We ran rVV10+SOC on HfNi2Si2 in I4/mmm (+2% biaxial strain in the (001) plane, other dimensions held) and found that its density of states within about 0.2 eV of the Fermi energy is 0.513 states/eV per atom.
We ran r2SCAN0 on SrCaO2 in P4/mmm and found that its calculated direct band gap is 5.995 eV.
We ran DFT-PBEsol on YAlS3 in R32 and found that its atomic volume is 20.8 Å^3/atom.
We ran r2SCAN+D3(BJ) on Ba2AuSbS4 in Pmmm and found that its density of states within about 0.2 eV of the Fermi energy is 0.260 states/eV per atom.
When Cu2NiSn in Amm2 (-2% biaxial strain in the (001) plane) is calculated with DFT-PBEsol, the density of states within about 0.2 eV of the Fermi energy is 0.440 states/eV per atom, the total energy per atom referenced to zero strain is 7.466 meV atom⁻¹ and the avg. in-plane stress (+ = tension) is -4.460 GPa.
In the lab, Rh (Fm-3m) shows a density of 12.42 g/cm³ (293 K, X-ray). We ran DFT-PBEsol on hcp Rh in P6_3/mmc (remark: doubtful) and found that its density ρ is 12.62 g/cm³ and its average nearest-neighbor distance is 2.663 angstrom.
We ran DFT-PBE on Cs6Cr2O5 in Cm (-0.5% uniaxial strain along [100]) and found that its highest spin magnetic moment among all atomic sites is 1.946 Bohr magnetons, its total energy per atom referenced to zero strain is 0.157 meV atom⁻¹ and its longitudinal stress in uniaxial tension (+) or compression (−) is -0.198 GPa.
We ran MACE-MPA-0 (machine-learned potential) on a 2D sheet of WS2 (+1.5% uniaxial strain in its plane, at right angles to a shortest lattice vector) and found that its total energy per atom referenced to zero strain is 1.547 meV atom⁻¹ and its σ_2D (uniaxial, tensile positive) is 1.049 N/m.
When CuGe2SnO5 in P3m1 is calculated with rev-vdW-DF2, the atomic volume is 14.8 Å^3/atom.
When a sheet of Bi2SeTe2 is calculated with DFT-PBEsol, the E_vac − E_VBM is 5.43 eV.
Measurements on InOF (Fddd) find a volume of 12.48 Å³/atom (diffraction). We ran r2SCAN+D3(BJ)-ATM on InOF in Fddd and found that its atomic volume is 12.6 Å^3/atom.
We ran SevenNet-0 (machine-learned potential) on Mg3CdZn2Te6 in Pm and found that its lowest zone-centre optic mode frequency (negative when imaginary) is 31.98 cm^-1.
When CaCdBr4 in P2/m (+1.5% uniaxial strain along [001]) is calculated with PBE+D3(BJ), the total energy per atom referenced to zero strain is 0.669 meV atom⁻¹ and the longitudinal stress in uniaxial tension (+) or compression (−) is 0.472 GPa.
We ran DFT-PBEsol on MgZn3Te4 in I-42m (+1.6% uniaxial strain along [110]) and found that its lattice parameter along the a axis is 6.215 angstrom, its lattice parameter c is 12.20 angstrom, its density ρ is 5.153 g/cm³, its average nearest-neighbor distance is 2.651 angstrom, its shortest Te–neighbor distance in the first coordination shell is 2.628 angstrom and its distance from Te to its farthest first-shell neighbor is 2.779 angstrom.
We ran DFT (LDA) on CuGaF2Cl2 in P4mm and found that its formation enthalpy is -1.51 eV atom⁻¹.
When Cd2SSe in P3m1 (at 1 GPa) is calculated with PBE+D4 (remark: without LO-TO splitting), the highest-frequency Γ mode without LO–TO splitting is 269 cm^-1.
We ran MACE-MPA-0 (machine-learned potential) on NaLiTa2S6 in R3 (remark: doubtful: the cell is unstable against strain in DFT) and found that its elastic stiffness c11 is 69.18 GPa, its elastic stiffness c12 is 35.65 GPa, its elastic stiffness c13 is 27.87 GPa, its elastic stiffness c33 is 79.23 GPa and its elastic stiffness c44 is -4.74 GPa.
When K3NaTe2O6 in P-3 (-3.6% biaxial strain in the (0001) plane, other dimensions held) is calculated with PBE+D3(BJ), the calculated direct band gap is 3.748 eV.
We ran PET-MAD-S 1.6 (machine-learned potential) on BeZnSeTe in P3m1 and found that its atomic volume is 22.9 Å^3/atom.
We ran GLLB-SC on GaAlP2 in R3m and found that its average electron effective mass is 0.34 m₀.
We ran SevenNet-l3i5 (machine-learned potential) on Hf3TiO8 in Cmmm and found that its atomic volume is 10.5 Å^3/atom.
As measured, Ta2O5 (phase not stated) has a band gap of 4.0 eV (n-type). We ran rSCAN on Ta2O5 in I4/mmm (at 1.5 GPa) and found that its calculated band gap is 2.10 eV.
When C in Fd-3m is calculated with DFT-r2SCAN (remark: doubtful: it includes the strain energy of another functional's geometry), the ΔE relative to P63/mmc is 102.8 meV atom⁻¹.
In the lab, Nb3P (P42/n) shows a density of 7.875 g/cm³ (X-ray). We ran DFT-PBEsol on Nb3P in I-42m and found that its lattice parameter along the a axis is 10.19 angstrom, its lattice parameter c is 4.959 angstrom, its density ρ is 7.990 g/cm³, its average nearest-neighbor distance is 2.558 angstrom, its shortest P–neighbor distance in the first coordination shell is 2.541 angstrom and its distance from P to its farthest first-shell neighbor is 2.582 angstrom.
Measurements on SiO2 (amorphous) find an electron mass of 0.5 m_e (film, tunnelling effective mass, thermally grown thin oxide, Fowler-Nordheim tunnelling). We ran RPBE+D3 on SiO2 in P6_222 and found that its average electron effective mass is 0.53 m₀.
When Li2RuAl in F-43m is calculated with DFT-PBEsol, the lowest zone-centre optic mode frequency (negative when imaginary) is 255.8 cm^-1.
In experiments on ZnSiO3 (C2/c), the volume is 11.05 Å³/atom (diffraction). When ZnSiO3 in Imm2 (started as Imm2) is calculated with MACE-MPA-0 (machine-learned potential), the atomic volume is 9.2 Å^3/atom.
When In2GaP3 in Imm2 is calculated with DFT-PBE, the calculated direct band gap is 1.037 eV.
When In2GaPAs2 in P3m1 is calculated with PET-MAD-S 1.6 (machine-learned potential), the atomic volume is 25.6 Å^3/atom.
When CdIn2Se2Te2 in C2 is calculated with SevenNet-l3i5 (machine-learned potential), the G_Hill is 11.83 GPa, the polycrystalline Young's modulus (Hill) is 30.04 GPa, the Poisson's ratio (Hill) is 0.269, the isotropic aggregate V_P is 2.669 km s⁻¹, the transverse acoustic velocity v_T in polycrystalline form is 1.500 km s⁻¹ and the θ_D from elastic constants is 153.3 K.
We ran rVV10 on Cu3GeO4 in Cm and found that its magnetization M is 0.12 μB per atom.
We ran PET-OMat-S (machine-learned potential) on ScInAl2N4 in Pm and found that its bulk modulus B is 151 GPa.